When a two-dimensional crystal of MoSSe (biaxial in-plane strain ε = -2%) is calculated with DFT-PBE, the strain-induced change in total energy is 12.02 meV atom⁻¹ and the mean in-plane stress (σ_xx + σ_yy)/2 (negative in compression) is -3.277 N/m. When trigonal ZnHgMgS3 in P3m1 (-2.4% (0001) biaxial strain) is calculated with DFT-PBEsol (remark: doubtful), the static k value is 11.3. We ran DFT-PBEsol on Cu2InAlO4 in P2/m and found that its CBM effective mass is 0.56 m_0. We ran r2SCAN+D4 on LiBiO2 in P4mm and found that its formation energy is -1.59 eV per atom. When monoclinic Zn3S2Se in Cc (uniaxial [100] strain of -2.4%) is calculated with Stillinger-Weber (force field), the V/N is 20.8 Å³/atom. When orthorhombic Ti2HfPb3O9 in Cmmm (external pressure of 4 GPa) is calculated with SevenNet-l3i5 (machine-learned potential), the V/N is 12.9 Å³/atom. When rhombohedral NbVLi2O6 in R-3 is calculated with HSEsol, the calculated band gap is 2.43 eV. When beta-AlGaO3 (uniaxial [010] strain of -3%) is calculated with DFT-PBEsol, the calculated band gap is 3.05 eV. Experimentally, AlGaO3 (alloy, R-3c) has a band gap of 6.45 eV (film, XPS energy-loss onset). We ran DFT-PBE on a two-dimensional crystal of ordered Sb2S1.5Se1.5 (biaxial in-plane strain ε = +2%) (remark: doubtful) and found that its CBM depth below vacuum is 4.75 eV. We ran DFT-PBEsol on HfZrSe4 in Pc (-1% biaxial strain in the (010) plane) and found that its calculated band gap is 0.57 eV. We ran GFN1-xTB (tight binding) on B5AlP4As2 in Cm and found that its B_0 is 134 GPa. When cubic In2MoRbF6 in Fm-3m is calculated with DFT-PBE, the maximum atom-resolved spin moment is 1.661 μ_B. We ran PBE+D3(BJ) on monoclinic ReNbS2Te2 in Pm and found that its avg. NN distance at the Nb site (6 neighbors) is 2.633 angstrom. We ran DFT-r2SCAN on orthorhombic Fe6Rb2O7 in Pnnm and found that its maximum atom-resolved spin moment is 3.560 μ_B. When AlAs (sheared by +4.5% between the [110] and [001] axes) is calculated with DFT-PBEsol, the static k value is 11.6. Experiment gives unstrained AlAs (zincblende, F-43m) a static permittivity of 10.1 (298 K). When hexagonal SiO2 in P6222 is calculated with PBE+D3, the energy relative to the P3121 phase is 30.13 meV atom⁻¹. When Al2TaNbO8 in I-4 is calculated with SevenNet-l3i5 (machine-learned potential) (remark: without LO-TO splitting), the highest Γ-point phonon frequency is 779 cm⁻¹. We ran SevenNet-0 (machine-learned potential) on orthorhombic Al3CoNbTi in Amm2 (remark: doubtful: it relaxed to a cell whose proportions differ from the given one's by over 8%) and found that its arithmetic mean of the Voigt and Reuss shear moduli is 32.67 GPa and its Young's modulus (Voigt–Reuss–Hill average) is 91.36 GPa. When Cd2SiGeAs4 in I-4 is calculated with DFT-PBEsol, the formation energy is -0.07 eV per atom. When trigonal ordered Cs0.5Rb0.5Br in P-3m1 is calculated with DFT-PBE, the softest optical mode frequency at q = 0 (negative if unstable) is 40.31 cm⁻¹ and the mean electronic dielectric constant ε_∞ is 2.499. We ran MACE-MPA-0 (machine-learned potential) on trigonal Mn5V5Si6 in P31m (remark: not the ground state) and found that its V/N is 12.5 Å³/atom. When K2SnCl6 in P21/c is calculated with DFT-r2SCAN, the a-axis lattice constant is 7.063 angstrom, the length of lattice vector b is 7.217 angstrom, the cell parameter along the c axis is 12.19 angstrom, the calculated density is 2.670 g/cm³, the nearest-neighbor distance averaged over all atoms is 2.614 angstrom and the β angle of the conventional unit cell is 124.9 °. Experimentally, K2SnCl6 (P21/c) has a = 6.983, b = 7.012 Å (40 K, neutron powder diffraction, on the paper's own axes). Experimentally, K2SnCl6 (cubic, Fm-3m) has a density of 2.71 g/cm³. When orthorhombic Bi2Cu2AgNi3 in Pmm2 (uniaxial [010] strain of -0.8%) is calculated with SevenNet-0 (machine-learned potential) (remark: doubtful: it relaxed to a cell whose proportions differ from the given one's by over 8%), the V/N is 16.6 Å³/atom. When orthorhombic Ga3RbC5 in Amm2 is calculated with DFT-PBE, the density of electronic states g(E) within roughly 0.2 eV on either side of the Fermi level is 0.323 states/eV per atom. We ran LDA (VWN) on trigonal MoTi3S7Se in P3m1 (uniaxial [11-20] strain of +3.6%) (remark: doubtful) and found that its density of electronic states g(E) within roughly 0.4 eV on either side of the Fermi level is 0.366 states/eV per atom. When trigonal AgMg in P3m1 is calculated with DFT-PBEsol (remark: doubtful), the density of electronic states g(E) within roughly 0.4 eV on either side of the Fermi level is 0.319 states/eV per atom. When trigonal NbSi3C2Ge2 in P3m1 (external pressure of 4 GPa) is calculated with DFT-PBE, the density of electronic states g(E) within roughly 0.2 eV on either side of the Fermi level is 0.262 states/eV per atom. When Ag3Sn in P-6m2 (at 2.5 GPa) is calculated with DFT-PBE, the density of electronic states g(E) within roughly 0.2 eV on either side of the Fermi level is 0.260 states/eV per atom and the ⟨v_F⟩ is 12.41 10⁵ m/s. When monoclinic VNb5N3 in Cm (+1.5% (001) biaxial strain) is calculated with PET-MAD-S 1.6 (machine-learned potential), the strain-induced change in total energy is 4.985 meV atom⁻¹ and the average of the two in-plane principal stresses (tension taken as positive) is 4.059 GPa. We ran DFT-PBEsol on orthorhombic SnMg2SiN4 in Ama2 and found that its V/N is 12.2 Å³/atom. We ran r2SCAN+D3(BJ) on hexagonal GaBNAs in P-6m2 (remark: doubtful: the gap is so narrow that the bands may be inverted) and found that its CBM effective mass is 0.11 m_0. We ran DFT-r2SCAN on tetragonal HfSiGe2 in P-4m2 and found that its calculated density is 5.906 g/cm³, its nearest-neighbor distance averaged over all atoms is 2.479 angstrom, its a-axis lattice constant is 4.010 angstrom, its cell parameter along the c axis is 6.150 angstrom and its avg. NN distance at the Hf site (4 neighbors) is 2.634 angstrom.